DFT results

Calculations on SnMgAs2 [P3m1] with PBEsol+D3 yield a V/N of 26.8 Å^3/atom. Calculations on Sn3Sr2BaO9 [P4/mmm] (+1.6% (001) biaxial strain) with PBEsol (remark: doubtful) yield a mh* (harmonic average over directions) of 1.077 m_e. With PBEsol+D3, we obtain for rhombohedral CsGeBr3 [R3m] (remark: doubtful: this method may have relaxed the cell to another structure than the given one) a bulk modulus B0 of 32 GPa. Calculations on pyrochlore Ti2Lu2O7 [Fd-3m] (under an applied pressure of 2 GPa) with vdW-DF2 yield an electron effective mass of 1.08 m_e. Calculations on MnBN2 [P-3m1] (at 8 GPa) with rev-vdW-DF2 yield a net magnetization of 0.08 μ_B/atom. Calculations on TaGaC2 [R3m] (at the lattice parameters of GaVC2) with PBE yield a minimum optical phonon frequency ω_min at the Γ point (imaginary modes negative) of 110.5 cm^-1. Calculations on SnPdSc [F-43m] with LDA yield a bulk modulus B0 of 114 GPa. With MACE-MPA-0+D3(BJ) (machine-learned potential), we obtain for CuAgSe [Cmcm] (remark: without LO-TO splitting) a maximum zone-center phonon frequency (no LO-TO splitting) of 239 cm^-1. Calculations on In2GaAlP4 [P-4m2] (-0.5% biaxial strain in the (001) plane) with GLLB-SC yield an electron effective mass of 0.16 m_e. With r²SCAN, we obtain for Co3Ti3Ge2Si [P-6] ([1-100] axis strained uniaxially by +3.6%) a cell parameter a of 6.211 Å, a cell parameter along the c axis of 3.700 Å, a mass density of 6.781 g/cm3, a mean nearest-neighbor separation of 2.414 Å, a shortest bond length from Si to its first coordination sphere of 2.301 Å and a maximum first-shell bond length around silicon of 2.582 Å. With PBE, we obtain for FeNi [P4/nmm] (-2% (110) biaxial strain) a V/N of 11.2 Å^3/atom. In the lab, unstrained FeNi (P4/mmm) shows a volume of 11.49 Å³/atom (diffraction). Calculations on Nb2TaSi6 [C222] with PET-OMat-S (machine-learned potential) yield a V/N of 14.8 Å^3/atom. With rSCAN, we obtain for InGaTe2 [P-6m2] a theoretical Eg (direct) of 0.573 eV. Calculations on ordered GaTe0.5Se0.5 [Cm] with r2SCAN+rVV10 yield a theoretical bandgap energy of 0.86 eV. Experimentally, GaTe0.5Se0.5 (alloy, monoclinic, C2/m) has a band gap of 1.8 eV (nanostructure, photoluminescence). Calculations on Y2Ca2CAs2 [P-6m2] with AM05 (remark: doubtful) yield a density of states within about 0.2 eV of the Fermi energy of 0.106 states/eV per atom. Calculations on ordered HfS0.5Se1.5 [C2] with PBE yield an electron effective mass of 1.12 m_e. With MACE-MPA-0+D3(BJ) (machine-learned potential), we obtain for ordered CaSe0.75Te0.25 [Cm] a minimum optical phonon frequency ω_min at the Γ point (imaginary modes negative) of 28.16 cm^-1. With GW (G0W0@PBEsol), we obtain for GaZnYO4 [R3m] (+1.6% (10-10) biaxial strain) a theoretical bandgap energy of 3.97 eV. Calculations on Ga3N2P [P3m1] with RPBE yield a V/N of 15.1 Å^3/atom. Calculations on HfSiC2 [P3m1] with MACE-MPA-0 (machine-learned potential) yield a formation enthalpy of -0.14 eV atom⁻¹. With r²SCAN, we obtain for AlB3N4 [Imm2] an electron effective mass of 0.72 m_e. Calculations on KSrCO3F [P-6m2] (+1.5% uniaxial strain along [0001]) with PBE (remark: doubtful) yield a mh* (harmonic average over directions) of 1.989 m_e. Calculations on GaBNAs [P-6m2] with PBE+D3(BJ) yield an electron effective mass of 0.29 m_e. Calculations on TiHfSi2O8 [Pmmm] with r2SCANh yield a theoretical Eg (direct) of 2.858 eV.